Formula, Space group, Case, Method, Remark, Result, lab value
MgCu3O4, P-43m, at 4 GPa, MS2, -, electronic DOS in a window of about ±0.2 eV centered on the Fermi energy 0.527 states/eV per atom; spin polarization near EF -88.66 %; maximum atom-resolved spin moment 0.643 μB, -
LaCu2In, Fm-3m, -4.5% uniaxial strain along [111], PET-OMat-S (machine-learned potential), without LO-TO splitting, highest Γ-point phonon frequency 156 1/cm, -
tetragonal TiRuSrBaO6, #131, -, GGA-PBE, doubtful, electronic DOS in a window of about ±0.4 eV centered on the Fermi energy 0.389 states/eV per atom; maximum atom-resolved spin moment 0.108 μB, -
monoclinic MoNbTe4, #11, -, DFT-LDA, -, electronic DOS in a window of about ±0.4 eV centered on the Fermi energy 0.521 states/eV per atom, -
monoclinic Cd4SeSTe2, #6, -, PET-OMat-S (machine-learned potential), -, lowest Γ-point phonon frequency excluding acoustic modes (imaginary reported as negative) 25.00 1/cm, -
rhombohedral perovskite lanthanum aluminium oxide, -, (11-20) plane strained biaxially by +3%, GGA-PBEsol, -, hole eff. mass (directional harmonic avg.) 1.313 mₑ; strain-induced change in total energy 21.55 meV per atom; half-trace of the in-plane stress tensor (compression negative) 10.81 GPa, -
cubic FeCr2Mo3B, #227, -, GGA-PBE, -, volume 12.7 Å³ per atom, -
CuPt-ordered In2SbAs, -, (0001) plane strained biaxially by -2.4%, GGA-PBEsol, -, cell length a 4.353 Å; c 22.22 Å; density 5.824 g/cc; mean nearest-neighbour distance 2.665 Å; min. Sb–1NN distance 2.746 Å; largest Sb–ligand distance in the first coordination shell 2.816 Å, -
monoclinic MoWNb2, #10, (100) plane strained biaxially by -1.2%, DFT-LDA, -, cell length a 2.792 Å; lattice parameter b 4.426 Å; c 5.203 Å; density 12.21 g/cc; mean nearest-neighbour distance 2.716 Å; min. W–1NN distance 2.722 Å, -
monoclinic Ag4SeTe, #7, external pressure of 1 GPa, r²SCAN, -, largest Te–ligand distance in the first coordination shell 3.147 Å; change in cell volume -1.730 %, -
monoclinic NbWS3Se, #6, -, DFT-LDA, doubtful, electronic DOS in a window of about ±0.4 eV centered on the Fermi energy 0.445 states/eV per atom, -
rutile SnO2, P42/mnm, +1.6% biaxial strain in the (001) plane, r²SCAN, -, theoretical smallest valence-to-conduction band gap at the same k-point 1.613 eV, unstrained SnO2 (P42/mnm): band gap 3.62 eV (300 K)
corundum-type diindium trioxide, #167, (0001) plane strained biaxially by +1.5%, GGA-PBEsol, -, cell length a 5.601 Å; c 14.32 Å; density 7.111 g/cc; mean nearest-neighbour distance 2.148 Å; min. O–1NN distance 2.148 Å; largest O–ligand distance in the first coordination shell 2.272 Å, "unstrained In2O3 (corundum type, R-3c): a = 5.49, c = 14.52 Å; unstrained In2O3 (hexagonal, R-3c): density 7.311 g/cm³"
ScGaN2, P-4m2, -, GGA-PBE, -, theoretical band gap 1.96 eV, -
NiCo2S4, Fd-3m, -0.75% biaxial strain in the (001) plane, CHGNet 0.3.0 (machine-learned potential), -, strain-induced change in total energy 0.284 meV per atom; half-trace of the in-plane stress tensor (compression negative) -0.480 GPa, -
Si2GeSn, P-6m2, +2.4% biaxial strain in the (0001) plane, GGA-PBEsol, -, volume 24.8 Å³ per atom, -
Na2MnCoAs2, P-4m2, -1.6% biaxial strain in the (110) plane, WC, doubtful, theoretical band gap 0.00 eV, -
argutite (germanium(IV) oxide), -, (001) plane strained biaxially by +0.5%, PET-OMAD-S (machine-learned potential), -, volume 9.5 Å³ per atom, unstrained GeO2 (P42/mnm): volume 9.22 Å³/atom (diffraction)
nickelous iodide, -, two-dimensional structure, r²SCAN, -, maximum atom-resolved spin moment 1.453 μB, -
orthorhombic NiPtSi2, #26, external pressure of 5 GPa, optB86b-vdW, -, volume 13.3 Å³ per atom, -
tetragonal ZrOS, P4/nmm, "-3.6% biaxial strain in the (110) plane, other dimensions held", MACE-MPA-0 (machine-learned potential), -, strain-induced change in total energy 52.38 meV per atom; half-trace of the in-plane stress tensor (compression negative) -18.55 GPa, -
rhombohedral Si6C, #160, -2.25% [11-20] uniaxial strain, r²SCAN, -, electronic DOS in a window of about ±0.4 eV centered on the Fermi energy 0.090 states/eV per atom, -
tetragonal Ag2TlPS4, #121, -, LAK, doubtful: it includes the strain energy of another functional's geometry, ΔEf -0.43 eV atom⁻¹, -
monoclinic Mo3HfN4, #10, -, MACE-MPA-0 (machine-learned potential), -, lowest Γ-point phonon frequency excluding acoustic modes (imaginary reported as negative) -91.91 1/cm, -